DFT results

According to PBEsol, Y$_{2}$Ti$_{2}$O$_{3}$S$_{3}$ (P$\bar{4}$m2) has a volume of 16.6 Å^3/atom.
According to CHGNet 0.3.0 (machine-learned potential), Pb$_{5}$C$_{4}$Ge (P3m1) (remark: doubtful: it relaxed to a cell whose proportions differ from the given one's by over 8%) has a volume of 21.0 Å^3/atom.
At the LDA level, ordered Hf$_{0.5}$Zr$_{0.5}$O$_{2}$ (Pc) (+2% [010] uniaxial strain) shows a volume of 10.9 Å^3/atom.
As measured, CaH2 (Pnma) has a volume of 12.23 Å³/atom (293 K, diffraction). According to PET-OMat-S (machine-learned potential), cotunnite-type CaH$_{2}$ (Pnma) has a volume of 11.9 Å^3/atom.
At the r²SCAN level, PbSc$_{2}$B$_{2}$O$_{7}$ (R32) shows a volume of 16.8 Å^3/atom.
At the rVV10 level, ordered GeS$_{0.5}$Se$_{0.5}$ (P2$_{1}$/m) shows a volume of 23.8 Å^3/atom.
According to PBE, TbNiGe (Pnma) has a volume of 17.9 Å^3/atom.
At the rVV10 level, NbSnTe$_{4}$ (P3m1) shows a volume of 31.2 Å^3/atom.
At the PET-OMat-S (machine-learned potential) level, PtCoNi$_{2}$Si$_{8}$ (R3m) (at a pressure of 6 GPa) shows a volume of 13.4 Å^3/atom.
According to PET-MAD-S 1.6 (machine-learned potential), Ga$_{6}$PAs$_{2}$Sb$_{3}$ (Pm) has a volume of 25.2 Å^3/atom.
At the r²SCAN level, LiBaPrTeO6 (F-43m) shows a volume of 12.6 Å^3/atom.
At the PBEsol level, Li$_{6}$CdIn$_{5}$ (P3m1) (-2.4% equibiaxial strain in (0001)) shows a volume of 18.1 Å^3/atom.
At the SevenNet-0 (machine-learned potential) level, Mg$_{2}$Sb$_{2}$O$_{7}$ (C2/m) shows a volume of 14.3 Å^3/atom.
At the PBE+U level, MgB$_{2}$CrO$_{6}$ (R$\bar{3}$) shows a volume of 9.1 Å^3/atom.
Experiment gives unstrained KMgF3 (Pm-3m) a volume of 12.70 Å³/atom (diffraction). At the PET-OMAD-S (machine-learned potential) level, perovskite KMgF$_{3}$ (Pm$\bar{3}$m) (+1% equibiaxial strain in (001)) shows a volume of 12.9 Å^3/atom.
At the r²SCAN level, LiAc$_{4}$HgGe$_{2}$ (R$\bar{3}$m) shows a volume of 31.0 Å^3/atom.
As measured, unstrained CaTiO3 (I4/mcm) has a volume of 11.76 Å³/atom (298 K, diffraction). At the r²SCAN level, tetragonal CaTiO$_{3}$ (I4/mcm) (-2.4% equibiaxial strain in (001)) shows a volume of 10.9 Å^3/atom.
At the PBEsol level, ordered In$_{0.5}$GaAl$_{0.5}$Se$_{3}$ (Cm) shows a volume of 23.5 Å^3/atom.
According to PBEsol, PdPtGaAl (P4mm) has a volume of 14.4 Å^3/atom.
According to PBE, ordered InSb$_{0.5}$As$_{0.5}$ (P$\bar{4}$m2) (-1.5% [001] uniaxial strain) has a volume of 32.8 Å^3/atom.
According to PBE, Sc8AlInN10 (R-3m) (at 12 GPa) has a volume of 10.8 Å^3/atom.
According to PBE+D3, ordered Mg$_{0.5}$Hg$_{0.5}$Cl$_{2}$ (P$\bar{4}$m2) has a volume of 27.1 Å^3/atom.
When MnCO3 (R-3c) is measured, the volume is 10.32 Å³/atom (diffraction). At the PBE level, rhodochrosite (MnCO3) (R-3c) shows a volume of 10.5 Å^3/atom.
According to revPBE, CrTaC2 (P4/mmm) has a volume of 10.5 Å^3/atom.